Calculated properties

| formula | space group | system | experiment | functional | remark | result |
|---|---|---|---|---|---|---|
| Sc3Zn4Si2 | P-62m | - | - | r²SCAN | - | lattice constant a 6.461 Å; lattice constant c 4.087 Å; density 5.087 g/cm³; mean distance to the nearest neighbour 2.605 Å; shortest distance between two atoms 2.498 Å |
| CdSiPAs | I212121 | - | - | HSE | - | lattice constant a 5.758 Å; lattice constant b 5.838 Å; lattice constant c 10.71 Å; density 4.546 g/cm³; mean distance to the nearest neighbour 2.366 Å; mean distance from P to its 2 nearest neighbours 2.261 Å |
| Cs2PbPdCl6 | Fm-3m | - | - | r²SCAN | - | lattice constant a 10.60 Å |
| La3P2S | P-3m1 | - | - | r²SCAN | - | lattice constant a 4.255 Å; lattice constant c 10.39 Å; density 5.202 g/cm³; mean distance to the nearest neighbour 2.979 Å; shortest distance between two atoms 2.951 Å |
| PtAg3 | P-6m2 | gallium-on-platinum substitution, 1 in 9 | - | r²SCAN | - | lattice constant a 2.833 Å; lattice constant c 9.544 Å; mean distance from the doped site to its 12 nearest neighbours 2.850 Å; change in volume per atom 0.164 % |
| Sn6Ge5Si | P3m1 | - | - | r²SCAN | - | lattice constant a 4.306 Å; lattice constant c 21.42 Å |
| Y3Rh3In2 | P63/mcm | - | - | r²SCAN | - | lattice constant a 8.158 Å; lattice constant c 5.883 Å |
| U2FeS5 | C2/c | arsenic-on-sulfur substitution (3-fold site), 1 in 20 | - | GGA-PBEsol | - | lattice constant a 14.27 Å; lattice constant b 5.653 Å; lattice constant c 6.900 Å; mean distance from the doped site to its 3 nearest neighbours 2.660 Å; change in volume per atom -0.064 % |
| Fe3Co2Ni | P3m1 | - | - | GGA-PBEsol | not the ground state | lattice constant a 2.442 Å; lattice constant c 12.03 Å; density 9.198 g/cm³; mean distance to the nearest neighbour 2.430 Å; shortest distance between two atoms 2.419 Å |
| Ba2GeO2S2 | P21/m | - | - | HSE | - | lattice constant a 6.672 Å; lattice constant b 6.191 Å; lattice constant c 8.069 Å; density 4.647 g/cm³; mean distance to the nearest neighbour 2.168 Å; β of the conventional cell 108.0 ° |
| RuRhTe4 | P21/c | - | - | r²SCAN | - | lattice constant a 6.458 Å; lattice constant b 6.474 Å; lattice constant c 6.473 Å; density 8.767 g/cm³; mean distance to the nearest neighbour 2.659 Å; β of the conventional cell 90.03 ° |
| Ta2NbMoSe8 | P-6m2 | - | - | r²SCAN+rVV10 | - | lattice constant a 3.417 Å; lattice constant c 26.03 Å |
| TaWSSe3 | Cm | - | - | r²SCAN+D3(BJ) | - | lattice constant a 26.28 Å; lattice constant b 3.340 Å; lattice constant c 5.793 Å |
| Sr2Ag4BiSb3 | P-4m2 | Pb substituting for Sb (4-fold site), 1 in 12 | - | r²SCAN | - | lattice constant a 4.698 Å; lattice constant c 12.15 Å; mean distance from the doped site to its 4 nearest neighbours 3.003 Å; change in volume per atom 0.241 % |
| Ca2SnO4 | Pbam | vanadium-on-calcium substitution, 1 in 8 | - | HSE | - | lattice constant a 5.729 Å; lattice constant b 9.736 Å; lattice constant c 3.235 Å; mean distance from the doped site to its 7 nearest neighbours 2.358 Å; change in volume per atom -0.952 % |
| Zn6S5Se | P31m | - | - | HSE | - | lattice constant a 6.695 Å; lattice constant c 6.332 Å; density 4.266 g/cm³; mean distance to the nearest neighbour 2.358 Å; shortest distance between two atoms 2.342 Å |
| C54 TiGe2 | Fddd | - | a = 8.611, b = 5.031, c = 8.789 Å (powder XRD, on the paper's own axes), density = 6.69 g/cm³ (TiSi2 type, X-ray) | r²SCAN | - | lattice constant a 5.044 Å; lattice constant b 8.623 Å; lattice constant c 8.737 Å; density 6.752 g/cm³; mean distance to the nearest neighbour 2.618 Å; shortest distance between two atoms 2.618 Å |
| Y5Pt2Ag | Fmmm | Ir substituting for Pt, 1 in 8 | - | GGA-PBEsol | - | lattice constant a 10.93 Å; lattice constant b 10.91 Å; lattice constant c 13.09 Å; mean distance from the doped site to its 9 nearest neighbours 2.912 Å; change in volume per atom -0.170 % |
| AuCu5Sn4Bi2 | P3m1 | - | - | r²SCAN | - | lattice constant a 4.267 Å; lattice constant c 15.46 Å |
| ordered Cd0.5Zn0.5O | P2 | gallium-on-cadmium substitution (site 2 of 2), 1 in 6 | - | r²SCAN | - | lattice constant a 4.759 Å; lattice constant b 4.842 Å; lattice constant c 7.508 Å; mean distance from the doped site to its 4 nearest neighbours 1.906 Å; change in volume per atom -2.042 % |
| RuIr3 | P4/mmm | Cu substituting for Ir (next to 8 Ir and 4 Ru), 1 in 24 | - | r²SCAN | - | lattice constant a 2.702 Å; lattice constant c 7.655 Å; mean distance from the doped site to its 12 nearest neighbours 2.708 Å; change in volume per atom -0.390 % |
| GeAs2Te4 | R-3m | vanadium-on-germanium substitution, 1 in 4 | - | r²SCAN+rVV10 | - | lattice constant a 4.082 Å; lattice constant c 40.13 Å; mean distance from the doped site to its 6 nearest neighbours 2.822 Å; change in volume per atom -0.640 % |
| Y2Co4GaGe3 | P-4m2 | indium-on-gallium substitution, 1 in 4 | - | r²SCAN | - | lattice constant a 3.989 Å; lattice constant c 9.836 Å; mean distance from the doped site to its 4 nearest neighbours 2.526 Å; change in volume per atom 1.130 % |
| ZrCl4 | P2/c | - | a = 6.361, b = 7.407, c = 6.256 Å (X-ray diffraction, on the paper's own axes), density = 2.8 g/cm³ (specific gravity) | r²SCAN+D3(BJ) | - | lattice constant a 6.314 Å; lattice constant b 7.350 Å; lattice constant c 6.220 Å; density 2.838 g/cm³; mean distance to the nearest neighbour 2.393 Å; β of the conventional cell 109.1 ° |
| Ti2Ni | Fd-3m | gallium-on-nickel substitution, 1 in 8 | - | r²SCAN | - | lattice constant a 11.30 Å; mean distance from the doped site to its 12 nearest neighbours 2.737 Å; change in volume per atom 1.417 % |
| khatyrkite (Al2Cu) | - | vanadium-on-copper substitution, 12.5% V | - | r²SCAN | - | lattice constant a 6.042 Å; lattice constant c 4.806 Å; mean distance from the doped site to its 10 nearest neighbours 2.566 Å; change in volume per atom 1.547 % |
| TaSiTe | P4/nmm | - | - | r²SCAN+rVV10 | - | lattice constant a 3.519 Å; lattice constant c 10.13 Å |
| Nb3WCN3 | P3m1 | boron-on-nitrogen substitution (site 1 of 3), 1 in 12 | - | r²SCAN | - | lattice constant a 2.955 Å; lattice constant c 11.50 Å; mean distance from the doped site to its 6 nearest neighbours 2.242 Å; change in volume per atom 0.893 % |
| Ru2PtGa3 | - | (010)-oriented film, about 13 Å thick ({110} on the underlying cubic axes) | - | GGA-PBEsol | - | lattice constant a 3.091 Å; lattice constant b 4.184 Å; mean distance to the nearest neighbour 2.570 Å; height between the outermost atoms 10.92 Å |
| Ba2Nb5O9 | P4/mmm | selenium-on-oxygen substitution (site 1 of 4), 1 in 18 | - | r²SCAN | - | lattice constant a 4.285 Å; lattice constant c 12.14 Å; mean distance from the doped site to its 4 nearest neighbours 2.376 Å; change in volume per atom 4.199 % |
| Fe5Si | Cmmm | - | - | GGA-PBEsol | - | lattice constant a 2.788 Å; lattice constant b 11.79 Å; lattice constant c 3.883 Å; density 7.995 g/cm³; mean distance to the nearest neighbour 2.390 Å; shortest distance between two atoms 2.390 Å |
| Ga6As5Sb | Pmm2 | silicon-on-arsenic substitution (site 2 of 3), 1 in 20 | - | r²SCAN | - | lattice constant a 4.046 Å; lattice constant b 12.20 Å; lattice constant c 5.742 Å; mean distance from the doped site to its 4 nearest neighbours 2.381 Å; change in volume per atom -0.227 % |